r²SCAN run on Ca2SiO4 (space group P21/m) finished: shear modulus G = 31.7 GPa, Young modulus = 84.1 GPa, Poisson's ratio = 0.33, mass per unit volume = 3.15 g cm⁻³, bulk modulus (K) = 74.5 GPa, universal anisotropy index (5G_V/GR + KV/KR − 6) = 3.6 [experimental value: Ca2SiO4 (P21/c): bulk modulus 103 GPa (powder); Ca2SiO4 (orthorhombic): density 2.97 g/cm³ (second of two orthorhombic forms listed); Ca2SiO4 (phase not stated): Young's modulus 140 GPa]
r²SCAN run on Mo2TaB4 (space group #71) finished: shear modulus G = 216 GPa, Young modulus = 529 GPa, Poisson's ratio = 0.23, mass per unit volume = 10.1 g cm⁻³, bulk modulus (K) = 322 GPa, universal anisotropy index (5G_V/GR + KV/KR − 6) = 0.15
r²SCAN run on EuNiGe2 (space group Cmcm) finished: shear modulus G = 50.1 GPa, Young modulus = 126 GPa, Poisson's ratio = 0.26, mass per unit volume = 7.89 g cm⁻³, bulk modulus (K) = 86.7 GPa, universal anisotropy index (5G_V/GR + KV/KR − 6) = 0.20
r²SCAN run on 2H delafossite copper aluminum oxide finished: shear modulus G = 88.5 GPa, Young modulus = 229 GPa, Poisson's ratio = 0.30, mass per unit volume = 5.14 g cm⁻³, bulk modulus (K) = 181 GPa, universal anisotropy index (5G_V/GR + KV/KR − 6) = 2.5 [experimental value: CuAlO2 (R-3m): bulk modulus 200 GPa (high-pressure X-ray diffraction); CuAlO2 (rhombohedral, R-3m): density 5.104 g/cm³ (X-ray)]
r²SCAN run on Al3CuSc2 (space group #166) finished: shear modulus G = 72.2 GPa, Young modulus = 175 GPa, Poisson's ratio = 0.21, mass per unit volume = 3.81 g cm⁻³, bulk modulus (K) = 101 GPa, universal anisotropy index (5G_V/GR + KV/KR − 6) = 0.04
r²SCAN run on YZn2Ga2 (space group I4/mmm) finished: shear modulus G = 56.9 GPa, Young modulus = 140 GPa, Poisson's ratio = 0.23, mass per unit volume = 6.66 g cm⁻³, bulk modulus (K) = 87.8 GPa, universal anisotropy index (5G_V/GR + KV/KR − 6) = 0.06
r2SCAN+rVV10 run on LaBaS2 (space group #166) finished: shear modulus G = 35.9 GPa, Young modulus = 91.0 GPa, Poisson's ratio = 0.27, mass per unit volume = 4.99 g cm⁻³, bulk modulus (K) = 65.1 GPa, universal anisotropy index (5G_V/GR + KV/KR − 6) = 1.6
r²SCAN run on PtRuNb6 (space group #200) finished: shear modulus G = 99.4 GPa, Young modulus = 259 GPa, Poisson's ratio = 0.30, mass per unit volume = 10.3 g cm⁻³, bulk modulus (K) = 220 GPa, universal anisotropy index (5G_V/GR + KV/KR − 6) = 0.60
r²SCAN run on Al3Zn2NiY3 (space group #189) finished: shear modulus G = 51.2 GPa, Young modulus = 128 GPa, Poisson's ratio = 0.25, mass per unit volume = 5.08 g cm⁻³, bulk modulus (K) = 84.6 GPa, universal anisotropy index (5G_V/GR + KV/KR − 6) = 1.2
r2SCAN+rVV10 run on MoTa3SeS7 (space group #160) finished: shear modulus G = 33.6 GPa, Young modulus = 83.6 GPa, Poisson's ratio = 0.24, mass per unit volume = 6.69 g cm⁻³, bulk modulus (K) = 39.6 GPa, universal anisotropy index (5G_V/GR + KV/KR − 6) = 5.2
r²SCAN run on IrPdF6 (space group #163) finished: shear modulus G = 22.6 GPa, Young modulus = 59.0 GPa, Poisson's ratio = 0.31, mass per unit volume = 6.63 g cm⁻³, bulk modulus (K) = 50.9 GPa, universal anisotropy index (5G_V/GR + KV/KR − 6) = 0.95
r2SCAN+rVV10 run on IrTe6Cl3 (space group #167) finished: shear modulus G = 8.2 GPa, Young modulus = 22.2 GPa, Poisson's ratio = 0.35, mass per unit volume = 6.06 g cm⁻³, bulk modulus (K) = 24.9 GPa, universal anisotropy index (5G_V/GR + KV/KR − 6) = 9.5
r2SCAN+U run on FeScTeO6 (space group P42nm) finished: shear modulus G = 96.4 GPa, Young modulus = 248 GPa, Poisson's ratio = 0.29, mass per unit volume = 5.29 g cm⁻³, bulk modulus (K) = 192 GPa, universal anisotropy index (5G_V/GR + KV/KR − 6) = 1.1
r²SCAN run on Ca2Sn3O8 (space group P63mc) finished: shear modulus G = 38.2 GPa, Young modulus = 103 GPa, Poisson's ratio = 0.35, mass per unit volume = 5.08 g cm⁻³, bulk modulus (K) = 108 GPa, universal anisotropy index (5G_V/GR + KV/KR − 6) = 0.90
r²SCAN run on NiAsF (space group #4) finished: shear modulus G = 40.7 GPa, Young modulus = 107 GPa, Poisson's ratio = 0.32, mass per unit volume = 5.88 g cm⁻³, bulk modulus (K) = 96.3 GPa, universal anisotropy index (5G_V/GR + KV/KR − 6) = 0.66
r²SCAN run on SnLa (space group #63) finished: shear modulus G = 33.0 GPa, Young modulus = 83.5 GPa, Poisson's ratio = 0.27, mass per unit volume = 6.63 g cm⁻³, bulk modulus (K) = 59.3 GPa, universal anisotropy index (5G_V/GR + KV/KR − 6) = 1.4
r²SCAN run on Mo2InBi3O12 (space group #15) finished: shear modulus G = 36.1 GPa, Young modulus = 91.7 GPa, Poisson's ratio = 0.27, mass per unit volume = 7.27 g cm⁻³, bulk modulus (K) = 63.2 GPa, universal anisotropy index (5G_V/GR + KV/KR − 6) = 0.53
r2SCAN+U run on Sr2NiSe3O9 (space group #2) finished: shear modulus G = 24.9 GPa, Young modulus = 63.8 GPa, Poisson's ratio = 0.28, mass per unit volume = 4.54 g cm⁻³, bulk modulus (K) = 48.3 GPa, universal anisotropy index (5G_V/GR + KV/KR − 6) = 0.49
r²SCAN run on Cu3Fe (space group #123) finished: shear modulus G = 63.7 GPa, Young modulus = 169 GPa, Poisson's ratio = 0.33, mass per unit volume = 8.80 g cm⁻³, bulk modulus (K) = 161 GPa, universal anisotropy index (5G_V/GR + KV/KR − 6) = 2.0
r²SCAN run on ScHfN2 (space group P4/mmm) finished: shear modulus G = 191 GPa, Young modulus = 457 GPa, Poisson's ratio = 0.20, mass per unit volume = 9.14 g cm⁻³, bulk modulus (K) = 252 GPa, universal anisotropy index (5G_V/GR + KV/KR − 6) = 0.04
r²SCAN run on Ti2NiAl (space group I4/mmm) finished: shear modulus G = 67.0 GPa, Young modulus = 173 GPa, Poisson's ratio = 0.29, mass per unit volume = 5.17 g cm⁻³, bulk modulus (K) = 135 GPa, universal anisotropy index (5G_V/GR + KV/KR − 6) = 0.96
r2SCAN+rVV10 run on calcium gluconate (space group #5) finished: shear modulus G = 13.2 GPa, Young modulus = 33.8 GPa, Poisson's ratio = 0.28, mass per unit volume = 1.81 g cm⁻³, bulk modulus (K) = 25.1 GPa, universal anisotropy index (5G_V/GR + KV/KR − 6) = 1.9
r²SCAN run on AlGaZr6 (space group #187) finished: shear modulus G = 46.2 GPa, Young modulus = 120 GPa, Poisson's ratio = 0.30, mass per unit volume = 6.40 g cm⁻³, bulk modulus (K) = 102 GPa, universal anisotropy index (5G_V/GR + KV/KR − 6) = 0.36
r²SCAN run on CsCl-type FeV finished: shear modulus G = 94.6 GPa, Young modulus = 219 GPa, Poisson's ratio = 0.16, mass per unit volume = 7.01 g cm⁻³, bulk modulus (K) = 108 GPa, universal anisotropy index (5G_V/GR + KV/KR − 6) = 0.01 [experimental value: shear modulus 65.6 GPa (ultrasonic pulse-echo), bulk modulus 176 GPa (ultrasonic pulse-echo)]
r²SCAN run on Y2CuZn2 (space group C2/m) finished: shear modulus G = 26.3 GPa, Young modulus = 70.3 GPa, Poisson's ratio = 0.34, mass per unit volume = 6.02 g cm⁻³, bulk modulus (K) = 71.2 GPa, universal anisotropy index (5G_V/GR + KV/KR − 6) = 0.57
r²SCAN run on IrRh4Cr3 (space group #139) finished: shear modulus G = 142 GPa, Young modulus = 349 GPa, Poisson's ratio = 0.23, mass per unit volume = 11.6 g cm⁻³, bulk modulus (K) = 216 GPa, universal anisotropy index (5G_V/GR + KV/KR − 6) = 0.47
r²SCAN run on Ca2HfS4 (space group Cmmm) finished: shear modulus G = 33.6 GPa, Young modulus = 81.9 GPa, Poisson's ratio = 0.22, mass per unit volume = 3.69 g cm⁻³, bulk modulus (K) = 48.1 GPa, universal anisotropy index (5G_V/GR + KV/KR − 6) = 0.23
r²SCAN run on Y2PdZn (space group Fm-3m) finished: shear modulus G = 32.3 GPa, Young modulus = 85.5 GPa, Poisson's ratio = 0.32, mass per unit volume = 6.60 g cm⁻³, bulk modulus (K) = 80.5 GPa, universal anisotropy index (5G_V/GR + KV/KR − 6) = 0.00
r²SCAN run on AlPt3V12 (space group #47) finished: shear modulus G = 112 GPa, Young modulus = 283 GPa, Poisson's ratio = 0.26, mass per unit volume = 9.30 g cm⁻³, bulk modulus (K) = 199 GPa, universal anisotropy index (5G_V/GR + KV/KR − 6) = 0.27
r²SCAN run on RuCoCr (space group #11) finished: shear modulus G = 102 GPa, Young modulus = 254 GPa, Poisson's ratio = 0.25, mass per unit volume = 9.43 g cm⁻³, bulk modulus (K) = 166 GPa, universal anisotropy index (5G_V/GR + KV/KR − 6) = 0.15
r²SCAN run on Mg3RhIr2Ga3 (space group P-62m) finished: shear modulus G = 57.1 GPa, Young modulus = 150 GPa, Poisson's ratio = 0.31, mass per unit volume = 9.18 g cm⁻³, bulk modulus (K) = 131 GPa, universal anisotropy index (5G_V/GR + KV/KR − 6) = 0.09
r²SCAN run on Ca2Cu (space group C2/m) finished: shear modulus G = 11.9 GPa, Young modulus = 30.8 GPa, Poisson's ratio = 0.29, mass per unit volume = 2.61 g cm⁻³, bulk modulus (K) = 24.7 GPa, universal anisotropy index (5G_V/GR + KV/KR − 6) = 0.56